DFT results

The (11-20) surface of ZrTaNb2N4 (P3m1) (7.5 Å film) was studied in DFT (PBE), where its theoretical band gap equals 0.0 eV.
A neutral Hg vacancy in Cd3HgSTe2Se (Cm) (32-atom cell, from the pure elements) was studied in MACE-MPA-0 (machine-learned potential), where its formation energy equals 1.0 eV.
hexagonal FeSe (P63/mmc) was studied in DFT (PBE), where its density of states within about 0.2 eV of the Fermi level equals 1.107 states/eV per atom, its mean Fermi velocity equals 2.980 10⁵ m/s, its spin polarisation near the Fermi level equals -43.00 % and its largest spin moment on one atom equals 2.287 μB.
Within PET-OMAD-S (machine-learned potential), the (110) surface of AuCu2Sn (Cmcm) (10.0 Å film) is found to have a surface energy of 0.7 J/m2.
Within r2SCAN meta-GGA, a (0001) slab of CuMgO3 (R-3, #148) (9.1 Å film) is found to have an ionization potential of 8.0 eV.
Within PET-OMat-S (machine-learned potential), the (110) surface of ScTaGe4 (F222) (6.7 Å film) is found to have a surface energy of 1.2 J/m2.
The (111) face of γ′-TiCo$_{3}$ (t$_{film}$ = 6.1 Å) was studied in DFT (PBEsol), where its density of states within about 0.2 eV of the Fermi level equals 1.125 states/eV per atom, its spin polarisation near the Fermi level equals -52.65 % and its largest spin moment on one atom equals 1.228 μB.
Within DFT (PBEsol), a slab cut parallel to the (110) plane of LiCl (about 7 Å thick, with copper in place of the outermost lithium) is found to have a theoretical smallest direct gap of 1.470 eV.
TiTaC (P3m1) was studied in DFT (PBE), where its density of states within about 0.2 eV of the Fermi level equals 0.971 states/eV per atom and its mean Fermi velocity equals 2.663 10⁵ m/s.
A two-dimensional structure of 3R-MoS$_{2}$ (R3m) (3-layer) was studied in r2SCAN+rVV10, where its hole mass (harmonic mean over directions) equals 0.724 m_e.
Within r2SCAN meta-GGA, S$_\text{Te}$ in NiAs-type ScTe (biaxial ε$_{∥}$ = +1% on (0001), 25% S) is found to have a density of states within about 0.4 eV of the Fermi level of 0.683 states/eV per atom.
Within optB86b-vdW, hcp Pd is found to have a volume of 15 Å³/atom. Experimentally, Pd (Fm-3m) has a volume of 14.75 Å³/atom (diffraction).
Al$_\text{Zn}$ (next to 3 S and 1 Se) in CdZn$_{2}$S$_{2}$Se (P3m1) (1 in every 8 substituted) was studied in DFT (PBE) (remark: doubtful: it includes the strain energy of another functional's geometry), where its substitution energy equals 0.7 eV.
The (010) face of SnGeO$_{4}$ (P2$_{1}$/c) (t$_{film}$ = 4.9 Å) was studied in rigid-ion Morse (force field), where its surface energy equals 2.0 J/m2.
Within HSEsol, WMoSe$_{4}$ (Pmmn) is found to have a theoretical band gap of 1.3 eV. Experimentally, Mo0.5W0.5Se2 (monolayer, P63/mmc) has an optical gap of 1.63 eV (monolayer, 12 K, photoluminescence).
The (010) face of Ga$_{3}$AlAs$_{3}$Sb (Cm) (t$_{film}$ = 10.2 Å) was studied in DFT (PBEsol), where its ionization potential equals 4.9 eV.
The (11$\bar{2}$0) face of TiAs (P6$_{3}$/mmc) (t$_{film}$ = 5.5 Å) was studied in DFT (PBE), where its work function equals 4.3 eV.
Within DFT (PBEsol), Hf$_{3}$Zr$_{2}$CN$_{4}$ (Cm) is found to have a lattice constant a of 10.65 Å, a lattice constant b of 3.209 Å and a lattice constant c of 7.874 Å.
PdSeS (P2$_{1}$/c) was studied in LAK, where its theoretical widest gap near the Fermi level equals 0.228 eV and its theoretical gap between filled and empty levels equals 0.228 eV. Experimentally, PdSeS (PdS2 type) has a band gap of 0.65 eV.
The (010) face of Y$_{3}$Ru (Pnma) (t$_{film}$ = 4.5 Å) was studied in PW91, where its work function equals 1.8 eV.
A two-dimensional structure of Sc$_{2}$Ge$_{2}$Se$_{5}$ (P$\bar{3}$m1) (2-layer) was studied in rVV10, where its electron affinity equals 5.1 eV.
Within DFT (PBEsol), the (11$\bar{2}$0) face of CuZnS$_{2}$ (P3m1) (t$_{film}$ = 5.5 Å) is found to have a mean distance to the nearest neighbour of 2.214 Å, a distance between the film's outermost nuclei of 4.063 Å and a shortest distance between two atoms of 2.175 Å.
RuFeCTe (Pmn2$_{1}$) was studied in PBE+D3(BJ), where its density of states within about 0.2 eV of the Fermi level equals 0.862 states/eV per atom, its spin polarisation near the Fermi level equals -31.15 % and its largest spin moment on one atom equals 1.295 μB.
A two-dimensional structure of Sb$_{2}$Ge$_{3}$O$_{9}$ (P6$_{3}$/m) (2-layer) was studied in HSE06@PBE, where its ionization potential equals 6.5 eV.
TiMoSe$_{2}$Te$_{2}$ (P3m1) was studied in r2SCAN+rVV10, where its density of states within about 0.4 eV of the Fermi level equals 0.305 states/eV per atom.
Within PET-OMat-S (machine-learned potential), Fe$_{3}$Co$_{2}$ (Fmmm) is found to have a lowest optical phonon at the zone centre (negative if imaginary) of 40.21 cm⁻¹.
A two-dimensional structure of Sn$_{7}$ZnO$_{8}$ (Cm) (2-layer) was studied in PBE+D3(BJ), where its mean distance to the nearest neighbour equals 2.165 Å, its height between the outermost atoms equals 7.197 Å and its mean spacing of the layers equals 4.767 Å.
A (111) film of Au (about 7 Å thick, with Ni for the outermost Au) was studied in RPBE, where its magnetic moment equals 0.5 μB/atom.
Within DFT-LDA, the (11$\bar{2}$0) face of YAlO$_{3}$ (R$\bar{3}$c) (t$_{film}$ = 5.3 Å) (remark: doubtful: it includes the strain energy of another functional's geometry) is found to have a surface energy of 1.7 J/m2.
A neutral Ti vacancy in Ti2SiGe (C2/m) (32-atom cell, from the pure elements) was studied in PET-OMAD-S (machine-learned potential), where its formation energy equals 1.7 eV.
Within DFT (PBE), the (001) face of rocksalt InN (t$_{film}$ = 4.7 Å) (remark: doubtful: it includes the strain energy of another functional's geometry) is found to have a surface energy of 0.7 J/m2.
A neutral Ar interstitial in FeAs2 (Pnnm) (24-atom cell) was studied in DFT (PBEsol), where its net spin moment of the cell equals 1.969 μB and its largest spin moment on one atom equals 0.580 μB.